Calculated properties

Within PBEsol, at 300 K with vibrations, Ti4As3 (I-43d, No. 220) is found to have an atomic volume at 300 K with phonon contributions (PBEsol) of 15.79 Å³ per atom.

YSiB (P-6m2) was studied in PBEsol, at 300 K with vibrations, where its atomic volume at 300 K with phonon contributions (PBEsol) equals 14.84 Å³ per atom.

Within PBEsol, at 300 K with vibrations, NiSi2P3 (Imm2, No. 44) is found to have an atomic volume at 300 K with phonon contributions (PBEsol) of 17.10 Å³ per atom.

Ca3Au4Zn2Ga5 (Immm, No. 71) was studied in PBEsol, at 300 K with vibrations, where its atomic volume at 300 K with phonon contributions (PBEsol) equals 19.18 Å³ per atom.

SmThB4C4 (P4/m, No. 83) was studied in PBEsol, at 300 K with vibrations, where its atomic volume at 300 K with phonon contributions (PBEsol) equals 10.78 Å³ per atom.

Within PBEsol, at 300 K with vibrations, Dy2NiAs2 (P63/mmc, No. 194) is found to have an atomic volume at 300 K with phonon contributions (PBEsol) of 20.02 Å³ per atom.

Within PBEsol, at 300 K with vibrations, ErCuSi (P63/mmc) is found to have an atomic volume at 300 K with phonon contributions (PBEsol) of 17.61 Å³ per atom. As measured, ErCuSi (P63/mmc) has a volume of 17.96 Å³/atom (diffraction).

Heusler LiPd2Ga (Fm-3m, No. 225) was studied in PBEsol, at 300 K with vibrations, where its atomic volume at 300 K with phonon contributions (PBEsol) equals 13.48 Å³ per atom.

C40 NbSi2 (P6222) was studied in PBEsol, at 300 K with vibrations, where its atomic volume at 300 K with phonon contributions (PBEsol) equals 14.51 Å³ per atom. In the lab, NbSi2 (P6222) shows a volume of 14.60 Å³/atom (diffraction).

Within PBEsol, at 300 K with vibrations, SrLaNi4P4 (Cmmm, No. 65) is found to have an atomic volume at 300 K with phonon contributions (PBEsol) of 15.16 Å³ per atom.

ZrMoC2 (P63/mmc, No. 194) was studied in PBEsol, at 300 K with vibrations, where its atomic volume at 300 K with phonon contributions (PBEsol) equals 11.26 Å³ per atom.

ThB12 (Fm-3m, No. 225) was studied in PBEsol, at 300 K with vibrations, where its atomic volume at 300 K with phonon contributions (PBEsol) equals 8.41 Å³ per atom.